First-principles data

At the LAK level, monoclinic Si2H2Cl4 (P21/c, No. 14) (under uniaxial strain of +1% in the [001] direction) (remark: doubtful) shows a CBM effective mass of 1.84 m_0.
According to MACE-MPA-0 (machine-learned potential), tetragonal MoNi2Cu (I4/mmm, No. 139) has an average volume per atom of 12 A^3/atom.
At the SevenNet-l3i5 (machine-learned potential) level, tetragonal Y4FeNi3 (I4/mmm, No. 139) shows an average volume per atom of 19 A^3/atom.
According to GGA-PBEsol, tetragonal Mg5Zr4 (I4/mmm, No. 139) (biaxial ε∥ = -2%, (110) plane) has a D(E) averaged from about 0.2 eV below to about 0.2 eV above EF of 0.736 states/eV per atom, a strain energy per atom of 5.245 meV per atom and an average in-plane stress (tensile positive) of -2.045 GPa.
Experiment gives unstrained InGaS3 (P61) a band gap of 2.73 eV (imaging spectroscopic ellipsometry). At the HSE06 hybrid DFT level, hexagonal InGaS3 (P61, No. 169) (under uniaxial strain of -3% in the [0001] direction) shows a theoretical direct band gap of 3.325 eV, a strain energy per atom of 3.955 meV per atom and a uniaxial stress (tension positive) of -1.649 GPa.
According to MS-B86bl, monoclinic ordered InP0.375Sb0.625 (Cm, No. 8) (ordered Cm structure with 54% unlike-atom pairs) (remark: doubtful: it includes the strain energy of another functional's geometry) has an E_f of -0.1 eV per atom.
At the revM06 level, SeO2 (Fdd2) shows a theoretical direct band gap of 6.781 eV.
At the MACE-MPA-0 (machine-learned potential) level, tetragonal Ta3V3In2 (I4mm, No. 107) shows an E_f of 0.1 eV per atom.
According to r²SCAN+rVV10, rhombohedral Li2Ni3As (R-3m, No. 166) (remark: doubtful: it includes the strain energy of another functional's geometry) has an E_f of -0.3 eV per atom.
At the GGA-PBEsol level, tetragonal Ni5Au (P4/mmm, No. 123) shows a polycrystalline transverse sound velocity of 2.596 km s⁻¹ and a Debye temperature derived from elastic moduli of 383.3 K.
According to GGA-PBEsol, V4NO (I41md) (on the lattice of Ti4NO) has an average distance from each atom to its closest neighbor of 2.006 Å and a ⟨dNN⟩ (V site, 3-fold coordination) of 2.063 Å.
According to r2SCAN meta-GGA, Sr4Li3AgTe4F4 (I-42m) (-1% uniaxial strain along [110]) has a unit cell dimension a of 6.089 Å, a cell parameter along the c axis of 19.13 Å, a mass per unit volume of 4.989 g/cm^3, an average distance from each atom to its closest neighbor of 2.636 Å, a smallest first-neighbour distance of lithium of 2.739 Å and a maximum first-shell Li–neighbour separation r_max of 3.045 Å.
According to r²SCAN+SOC, ZrPd5Ga (P4/mmm) (+2% uniaxial strain along [001]) has a theoretical E_gap of 0.0 eV.
At the vdW-DF2 level, trirutile zinc tantalate shows a CBM effective mass of 0.90 m_0.
According to GLLB-SC, R-niobium pentoxide (under uniaxial strain of -1.2% in the [001] direction) has a hole effective mass (harmonic mean over directions) of 2.185 m_0.
At the GGA-PBEsol level, cubic neptunium monosulfide (Fm-3m, No. 225) shows a compression modulus of 106 GPa.
At the OFR2 level, ZrIrCo4 (F-43m) (+0.5% uniaxial strain along [001]) shows a net spin moment of 1.0 μB per atom.
According to r²SCAN+D3(BJ), rhombohedral Ba4ZrTaRu2O12 (R-3m, No. 166) (biaxial ε∥ = +0.5%, (0001) plane) has a net spin moment of 0.1 μB per atom.
At the RPA@r²SCAN level, hexagonal germanium carbide (P63/mmc, No. 194) shows an E_f of 0.8 eV per atom.
According to PET-OMat-S (machine-learned potential), trigonal IrNi3Cu2 (P-3m1, No. 164) has an average volume per atom of 12 A^3/atom.
At the optB88-vdW level, monoclinic Ga3Al3Sb2PAs3 (Cm, No. 8) (under uniaxial strain of -3% in the [100] direction) shows a CBM effective mass of 0.21 m_0.
At the HSE06 hybrid DFT level, orthorhombic Cs2RbTaS2Se2 (Ccc2, No. 37) shows an average volume per atom of 39 A^3/atom.
At the r2SCAN meta-GGA level, hexagonal PtCuAl6 (P-6m2, No. 187) shows a D(E) averaged from about 0.2 eV below to about 0.2 eV above EF of 0.375 states/eV per atom.
At the DFT-LDA level, tetragonal MgNi2Al (P4/mmm, No. 123) shows an average volume per atom of 12 A^3/atom.